compound	space group	system	method	remark	result	experiment
B3 aluminum antimonide	-	uniaxial strain ε = -2% along [111]	LDA	-	strain-induced change in total energy 3.411 meV per atom; σ_uniaxial (tensile > 0) -1.903 GPa	-
Zr2As	I4/mmm	-	r2SCAN	-	atomic volume 19.7 Å^3/atom	-
cubic IrRh7	Fm-3m, no. 225	-	PET-MAD-S 1.6 (machine-learned potential)	-	VRH shear modulus G 156.3 GPa; VRH-averaged elastic modulus E 388.7 GPa; C11 411.4 GPa; C12 172.6 GPa; C44 187.2 GPa; ν_VRH 0.243	-
orthorhombic TaIr5	Cmmm, no. 65	-	PBEsol	-	atomic volume 14.5 Å^3/atom	-
LaNi	P21/m	-	r2SCAN	-	average DOS within approximately ±0.4 eV of the Fermi level 0.809 states/eV per atom	-
tetragonal Au5SiP	P4/mmm, no. 123	-	r2SCAN	-	average DOS within approximately ±0.2 eV of the Fermi level 0.296 states/eV per atom	-
monoclinic Bi2OS2	C2/m, no. 12	-	rVV10	-	lowest Γ-point phonon frequency excluding acoustic modes (imaginary reported as negative) 36.76 1/cm	-
trigonal TiSnPtTe6	P3m1, no. 156	-	r2SCAN	doubtful: it includes the strain energy of another functional's geometry	formation enthalpy -0.44 eV/atom	-
orthorhombic Ta4Nb4CoRu	Cmmm, no. 65	-	PBEsol	doubtful: it relaxed to a cell whose proportions differ from the given one's by over 8%	formation enthalpy -0.13 eV/atom	-
rhombohedral ordered Cd0.25Zn0.75O	R-3m, no. 166	fixed MgZn3O4 cell	LDA	-	calculated min. direct gap 0.676 eV	Cd0.25Zn0.75O (alloy, P63mc): band gap = 2.46 eV (film, near-band-edge luminescence)
monoclinic Na2HOBr	P2_1/m, no. 11	-	r2SCAN	-	mean bond length at the Br site for 7-fold coordination 2.928 Å	-
wurtzite indium antimonide	-	-1.5% isotropic strain within the (0001) plane	PBEsol	-	lowest Γ-point phonon frequency excluding acoustic modes (imaginary reported as negative) 29.74 1/cm; mean κ_lat (T = 300 K) 9.922 W/m·K; κ_L perpendicular to c at room temperature 9.362 W/m·K; lattice thermal conductivity in the c direction at room temperature 11.04 W/m·K; average lattice thermal conductivity of the isotopically pure crystal at room temperature 9.965 W/m·K	InSb (F-43m): thermal conductivity = 18 W/(m K) (1e+17 carriers per cm³, 273 K, n-type), thermal conductivity = 0.16 W/(cm K) (300 K, lattice part, n-type); unstrained InSb (F-43m): thermal conductivity = 15.9 W/(m K) (298 K)
monoclinic zinc molybdate (ZnMoO4)	P2_1/c, no. 14	-0.5% isotropic strain within the (001) plane	PBEsol	doubtful: the cell may not be fully relaxed	atomic volume 26.0 Å^3/atom	unstrained ZnMoO4 (P-1): volume = 14.27 Å³/atom (diffraction)
tetragonal Cs2RbTlCl4	I4/mmm, no. 139	uniaxial strain ε = -2% along [001]	PET-OMAD-S (machine-learned potential)	-	atomic volume 36.7 Å^3/atom	-
tetragonal SnSi6C7	I-4m2, no. 119	-	PBEsol	-	bulk modulus 207 GPa	-
YNiAuZn	R3m	-	HISS	-	θ_D from elastic constants 238.8 K	-
monoclinic Li5CuO4	C2/m, no. 12	-1.5% isotropic strain within the (100) plane	MACE-MPA-0 (machine-learned potential)	without LO-TO splitting	top zone-centre optical mode 595 1/cm	-
tetragonal AgHg2AlS4	I-42m, no. 121	-	r2SCAN	-	atomic volume 23.5 Å^3/atom	-
tetragonal BaZn2GeSn	I4mm, no. 107	-	r2SCAN	-	volumetric mass density 6.416 g cm⁻³; mean distance to the closest neighbouring atom 2.841 Å; a 4.679 Å; length of lattice vector c 10.86 Å; average distance from the Ge site to its 5 nearest neighbors 2.672 Å	-
cubic LaAu4Zn	F-43m, no. 216	-	r2SCAN	-	atomic volume 20.5 Å^3/atom	-
Heusler MnCo2Sb	-	-	PBEsol+SOC	-	calculated bandgap 0.00 eV	-
tetragonal Ti2Rh4Ni2B	I4/mmm, no. 139	-	PBEsol	-	C33 344.5 GPa; C44 93.67 GPa; ν_VRH 0.323; polycrystalline longitudinal elastic wave velocity v_l 6.280 km/s; v_t (polycrystal) 3.210 km/s; θ_D from elastic constants 462.1 K	-
marcasite-type iron diselenide	-	-	r2SCAN	-	lowest Γ-point phonon frequency excluding acoustic modes (imaginary reported as negative) 152.4 1/cm; mean κ_lat (T = 300 K) 27.35 W/m·K; average lattice thermal conductivity of the isotopically pure crystal at room temperature 32.95 W/m·K	thermal conductivity = 7.96 W/(m K) (polycrystal, 99.7% dense, 300 K, less the electrons' part, laser flash)
monoclinic Na2LaBiTe4	P2/m, no. 10	-	r2SCAN	-	hole effective mass (harmonic mean over directions) 0.414 m₀	-
tetragonal PdIn2	I4/mcm, no. 140	-1.6% isotropic strain within the (100) plane	r2SCAN	-	lowest Γ-point phonon frequency excluding acoustic modes (imaginary reported as negative) 72.13 1/cm	-
tetragonal Zr2Ti2GeSi	P4mm, no. 99	+2% biaxial strain parallel to (001), zero out-of-plane strain	PBEsol	-	lowest Γ-point phonon frequency excluding acoustic modes (imaginary reported as negative) 124.3 1/cm	-
monoclinic GaAl3As2PSb	Pm, no. 6	-	r2SCAN	-	atomic volume 23.8 Å^3/atom	-
SrPt2ZnAl	I-4m2	-	MACE-MPA-0 (machine-learned potential)	-	formation enthalpy -0.84 eV/atom	-
cubic Ta2CrFe	Fm-3m, no. 225	+3% biaxial strain parallel to (001), zero out-of-plane strain	r2SCAN	-	average DOS within approximately ±0.2 eV of the Fermi level 0.284 states/eV per atom; Fermi-surface average of v_F 3.722 10⁵ m/s; strain-induced change in total energy 45.28 meV per atom; avg. in-plane stress (+ = tension) 15.77 GPa	-
tetragonal La2PtZnN	P4/mmm, no. 123	-	PET-OMat-S (machine-learned potential)	-	lowest Γ-point phonon frequency excluding acoustic modes (imaginary reported as negative) -29.76 1/cm	-
triclinic Y2In2Se3S3	P1, no. 1	-	BEEF-vdW	-	formation enthalpy -1.25 eV/atom	-
cubic AgSn2	Fm-3m, no. 225	-1.6% isotropic strain within the (111) plane	PBEsol	-	lowest Γ-point phonon frequency excluding acoustic modes (imaginary reported as negative) 86.25 1/cm	-